First-principles data

## Mg2CdZn3S6 (space group P3m1, no. 156)
GGA-PBEsol results
theoretical min. direct gap: 1.921 eV

## Cs2HfBr2I4 (space group C2/m, no. 12)
r²SCAN results
formation energy per atom: -1.76 eV per atom

## Cs4OCl2 (space group I4/mmm, no. 139)
N12 results
wavenumber of the lowest-lying optical phonon at the Brillouin zone centre (negative if imaginary): -61.56 cm^-1

## Ga4CO4 (space group Cmc2_1, no. 36)
GGA-PBEsol results
low-frequency dielectric constant: 7.8

## HgZn3TeSe3 (space group Pm)
HSE results
wavenumber of the lowest-lying optical phonon at the Brillouin zone centre (negative if imaginary): 32.37 cm^-1

## GaGeP (space group P3m1, no. 156), applied [0001]–[11-20] shear of +4.5%
PET-OMat-S (machine-learned potential) results
wavenumber of the lowest-lying optical phonon at the Brillouin zone centre (negative if imaginary): 58.80 cm^-1

## YAuSi (space group P6_3mc, no. 186)
MACE-MPA-0 (machine-learned potential) results
formation energy per atom: -0.83 eV per atom

## TaPt (space group P4/mmm, no. 123)
HSEsol results
D(E) averaged from about 0.2 eV below to about 0.2 eV above EF: 0.368 states/eV per atom
average vF: 8.891 10⁵ m/s

## ordered Hf1.5Zr0.5Pd (space group P4mm, no. 99)
LDA results
D(E) averaged from about 0.2 eV below to about 0.2 eV above EF: 0.702 states/eV per atom

## LaPdAs (space group Pnma, no. 62), keeping the YPdAs lattice
r²SCAN results
theoretical electronic band gap: 0.00 eV

## Sc2ZrN3 (space group Immm, no. 71)
GGA-PBEsol results
D(E) averaged from about 0.2 eV below to about 0.2 eV above EF: 0.183 states/eV per atom
Hill-averaged shear modulus GH: 175.6 GPa
isotropic Young's modulus in the Voigt–Reuss–Hill (VRH) scheme: 421.1 GPa
directionally averaged bare plasma frequency: 5.665 eV
⟨ρλ⟩ (orientational average): 13.18 10⁻¹⁶ Ω m²
Poisson's ratio (Voigt–Reuss–Hill average): 0.199

## GaAl2N3 (space group Imm2), +1.5% uniaxial strain along [001]
r²SCAN results
maximum distance from Ga to its first-shell neighbors: 1.964 Å
⟨ε⊥⟩: -0.511 %

## LaNi3Zn2 (space group P6/mmm, no. 191)
r²SCAN results
ρλ along the c-axis: 8.396 10⁻¹⁶ Ω m²

## MgIn2P2 (space group P6_3/mmc, no. 194)
SCAN+rVV10 results
formation energy per atom: -0.39 eV per atom

## Ge3C (space group P-3m1, no. 164)
HSE results
D(E) averaged from about 0.2 eV below to about 0.2 eV above EF: 0.053 states/eV per atom

## Ag2HgSiSe3Te (space group Cm, no. 8)
PET-OMat-S (machine-learned potential) results
compression modulus: 42 GPa

## LuCo2BGe (space group I4mm, no. 107)
GGA-PBEsol results
formation energy per atom: -0.61 eV per atom

## RbLi2BiBr3Cl3 (space group P1, no. 1), (100) plane strained biaxially by +0.5%
evGW0@r2SCAN results
theoretical min. direct gap: 6.061 eV

## ordered Al0.75Ga0.25P0.5Sb0.5 (space group Pm, no. 6)
GGA-PBEsol results
hole eff. mass (directional harmonic avg.): 0.256 m0
Hill-averaged shear modulus GH: 35.66 GPa
isotropic Young's modulus in the Voigt–Reuss–Hill (VRH) scheme: 90.96 GPa
frequency of the highest optical mode at Γ in the computed cell: 417.3 cm^-1
mixing energy relative to Al2PSb and Ga2PSb in the Pmc21 structure: 0.316 meV per atom
Poisson's ratio (Voigt–Reuss–Hill average): 0.275

## Ca2Au2PSb (space group P3m1), at 4 GPa
r²SCAN results
cell volume per atom: 21.8 Å³/atom

## defect stannite ZnGa2Se4, keeping the ZnAl2Se4 lattice
LC-ωPBE results
theoretical min. direct gap: 6.632 eV
expt.: unstrained ZnGa2Se4 (defective stannite, I-42m): band gap 2.32 eV (single crystal, 298 K, optical absorption)

## ordered Al0.5Ga0.5Sb0.25As0.75 (space group Pmm2, no. 25), (001) plane strained biaxially by -0.75%
GGA-PBEsol results
remark: without LO-TO splitting
maximum zone-center phonon frequency (no LO-TO splitting): 373 cm^-1

## Al6P2AsSb3 (space group P3m1, no. 156), (11-20) plane strained biaxially by +1.5%
r²SCAN results
unit-cell edge length a: 4.167 Å
c-axis length: 20.78 Å
ρ_calc: 3.570 g/cm³
mean nearest-neighbour (NN) spacing: 2.506 Å
minimum distance from As to its nearest neighbors: 2.498 Å
maximum distance from As to its first-shell neighbors: 2.533 Å

## B2NP (space group P3m1, no. 156)
GFN1-xTB (tight binding) results
hole eff. mass (directional harmonic avg.): 0.366 m0
Hill-averaged shear modulus GH: 174.3 GPa
isotropic Young's modulus in the Voigt–Reuss–Hill (VRH) scheme: 412.7 GPa
C11: 435.2 GPa
C12: 85.16 GPa

## BaRh2Cd (space group R-3m, no. 166)
PET-OMat-S (machine-learned potential) results
wavenumber of the lowest-lying optical phonon at the Brillouin zone centre (negative if imaginary): 29.77 cm^-1

## ordered In0.5Ga0.25Al0.25P0.5As0.5 (space group Cm, no. 8)
GGA-PBEsol results
cell volume per atom: 24.0 Å³/atom

## tetragonal YNbO4 (space group I41/a), +1.5% uniaxial strain along [001]
r²SCAN results
ΔE vs. the undeformed cell: 1.609 meV per atom
uniaxial stress (tension positive): 2.755 GPa

## Ti2TaSn (space group Ama2, no. 40)
AM05 results
remark: doubtful: it includes the strain energy of another functional's geometry
formation energy per atom: -0.25 eV per atom

## Ba2AuSb (space group P4/mmm, no. 123), keeping the Sr2AuSb lattice
HSE results
D(E) averaged from about 0.2 eV below to about 0.2 eV above EF: 0.249 states/eV per atom
average vF: 6.174 10⁵ m/s

## α-PbO2 (space group Pbcn), +1.2% shear strain between [001] and [100]
r²SCAN results
mean nearest-neighbour (NN) spacing: 2.137 Å
minimum distance from O to its nearest neighbors: 2.133 Å
maximum distance from O to its first-shell neighbors: 2.242 Å

## ordered In0.8Ga0.2P0.8As0.2 (space group Imm2, no. 44), keeping the In4GaP4Sb lattice
r²SCAN results
theoretical min. direct gap: 0.618 eV

## L21 MnNi2Ga
N12 results
magnetization M: 0.95 μ_B/atom
expt.: saturation moment per atom 1.05 μB